Compound; Space group; Case; experiment; Theory; Remark; Result
LiAlCl4; I-4; -; -; LDA; -; "1/α at 30.4 nm (TDDFT) 479.1 nm; 1/α at 58.4 nm (TDDFT) 13.6 nm; TDDFT reflectance at 30.4 nm 0.24 %; TDDFT reflectance at 58.4 nm 6.5 %; 1/e absorption depth at 30.4 nm normalised to that at 58.4 nm 35.2"
LaNi2Al5; Immm; -; -; r2SCAN; -; "theoretical density 4.78 g/cm^3; E_coh per atom 4.54 eV per atom; DOS(E_F) 0.312 per eV per atom"
Ba2Bi3; Immm; -; -; r²SCAN+rVV10; -; "mean linear thermal expansion coefficient at 300 K within the full quasi-harmonic approximation (r2SCAN) 24.0 ×10⁻⁶ K⁻¹; degree of cancellation of the positive CTE contribution by negative thermal expansion (NTE) modes at T = 300 K, calculated with r2SCAN 0.0 %"
InOI; Pmmn; -; -; r²SCAN+rVV10 with independent particles and HSE06's gap, where absorption reaches 1 per μm; by direct transitions alone, 0.39 eV above the indirect gap; absorption onset (α = 1 μm⁻¹) 2.47 eV
TlLaSe3; Pmmn; -; -; r²SCAN+rVV10; -; "theoretical density 6.45 g/cm^3; formation energy ΔE_cp relative to the most competing phases 58 meV per atom; E_coh per atom 4.25 eV per atom"
CdZnSe2; P3m1; -; CdZnSe2 (alloy, F-43m): band gap 2.1 eV (experimental value quoted from Adachi's 2009 compilation); HSE06; -; calculated minimum direct energy gap 1.65 eV
KBiO2; C2/c; -; -; r²SCAN+rVV10; -; formation energy -1.54 eV per atom
VTc; Pm-3m; -; -; r2SCAN; -; formation energy -0.45 eV per atom
Sr2CaCl6; P-62m; -; -; r²SCAN+rVV10; -; "theoretical density 3.31 g/cm^3; E_coh per atom 4.43 eV per atom"
tetragonal BaSnF4; -; -; -; a switching path; -; intrinsic ferroelectric switching field E_sw 0.0 MV/cm
Rb4Na2Zn2O5; C2/m; -; -; an optimally tuned hybrid with spin-orbit coupling; -; calculated bandgap energy 4.07 eV
Zr2CBr2 MXene; -; -; -; r2SCAN; -; "transparency bandwidth above the lowest plasmon energy 0.00 eV; photon-energy span of the hyperbolic band 0.84 eV; metric chroma (C*) 9; CIE 1976 lightness (L*) 58; colour coordinate a* 9; CIE 1976 colour parameter b* 4"
Li2TiCu; P4/nmm; -; -; r²SCAN, from the Fermi surface; -; average plasma frequency ω_p 2.96 eV
Ba3In2O6; I4/mmm; -; volume 17.29 Å³/atom (diffraction); HSE06; -; average volume per atom 17.3 Å³/atom
Na2PtSe2; Cmc21; -; -; HSE06 with spin-orbit coupling; -; "conduction-band-edge spin splitting calculated with HSE06 8 meV; bandgap calculated using HSE06 with SOC 1.83 eV; fraction of the valence-band-edge spin texture along a single axis (HSE06) 62 %; HSE06 spin splitting at the valence band maximum 5 meV; linear-in-k spin-splitting parameter of the valence band edge from HSE06 0.11 eV Å; direct–fundamental bandgap difference ΔE_g in HSE06 with SOC 0.50 eV"
MgZnTe2; P-4m2; -; -; r²SCAN+rVV10; -; "theoretical density 4.66 g/cm^3; formation energy ΔE_cp relative to the most competing phases 21 meV per atom; E_coh per atom 2.89 eV per atom"
BaZnGe; P63/mmc; -; -; PBEsol, quasi-harmonic to first order; -; "direction-averaged linear CTE at 300 K from PBEsol 15.1 ×10⁻⁶ K⁻¹; DFT-PBEsol average linear TEC in the range 300–1000 K 15.4 ×10⁻⁶ K⁻¹; PBEsol Grüneisen parameter γ at 300 K 1.33; thermal pressure coefficient αK_T at 300 K (PBEsol) 2.02 MPa/K"
orthorhombic MgSiN2; -; -; bulk modulus 184 GPa (powder); r²SCAN+rVV10; -; K_0 188 GPa
LiY2Ti2O5S2; Immm; -; -; r2SCAN; the magnetic order is undecided; total magnetic moment per atom 0.07 μB per atom
Y2O2(CO3); Cmcm; -; -; HSE06; without LO-TO splitting; maximum zone-center phonon frequency (no LO-TO splitting) 1623 1/cm
SrPdP; P213; -; -; r2SCAN; -; average volume per atom 22.1 Å³/atom
RbNa2AgO2; Pnnm; -; -; HSE06; -; calculated bandgap energy 3.18 eV
CaCu2Al2; I4/mmm; -; -; r2SCAN; -; "photon-energy span of the hyperbolic band 0.00 eV; metric chroma (C*) 9; CIE 1976 lightness (L*) 86; colour coordinate a* -2; CIE 1976 colour parameter b* 8; minimum principal-axis plasma energy ħω_p,min 5.78 eV"
AgGaSiSe4; Pc; -; -; HSE06; -; calculated minimum direct energy gap 2.77 eV
MgGeO3; Ibca; -; -; r2SCAN; -; "VB1–VB2 splitting at the VBM 0.02 eV; minimum interband spacing to the next-higher band over near-edge electron states 2.58 eV; minimum VB1–VB2 splitting over states near the VBM 0.00 eV; magnitude of the exchange splitting of the conduction band edge 0.00 eV; depth of the highest opposite-spin valence state below the valence band maximum 0.00 eV"
YScTeSe; R3m; -; -; linear response in PBEsol; -; electron-phonon mass enhancement parameter λ 0.37
Cs5Ag3Cl4; P-3m1; -; -; vdW-DF3-opt2; -; formation energy -1.42 eV per atom
Y2ThSe4; Cmmm; -; -; r²SCAN+rVV10; -; total magnetic moment per atom 0.00 μB per atom
hexagonal Ni3Sn; -; -; formation enthalpy -97.3 kJ/mol (298 K); PBEsol; -; formation energy -0.22 eV per atom
Ba2ZnAs2; Ibam; temperature: 300; -; Boltzmann equation in PET-MAD, on a structure that the potential relaxed and DFT didn't; -; "mean LTC at 300 K (phonon Boltzmann equation, machine-learned force field) 1.08 W m⁻¹ K⁻¹; largest principal value of the lattice thermal conductivity tensor at 300 K (machine learning interatomic potential, phonon BTE) 1.46 W m⁻¹ K⁻¹; min. principal κ_L (300 K, BTE, MLIP) 0.72 W m⁻¹ K⁻¹; lattice thermal conductivity anisotropy ratio κ_max/κ_min at 300 K (BTE, machine-learned potential) 2.03; MLIP-BTE average κ_lat at 300 K with no isotope scattering 1.08 W m⁻¹ K⁻¹; mean ratio of phonon linewidth to phonon frequency at 300 K from the Boltzmann equation with MLIP force constants 3.1 %"
rhombohedral SbI3; R-3; -; density 4.85 g/cm³ (299 K), cohesive energy 1.73 eV per atom (heats of formation); r²SCAN+rVV10; -; "theoretical density 5.07 g/cm^3; formation energy ΔE_cp relative to the most competing phases -128 meV per atom; E_coh per atom 2.16 eV per atom"
CrThGeO7; R3m; -; -; r2SCAN; -; "theoretical density 3.40 g/cm^3; E_coh per atom 5.72 eV per atom"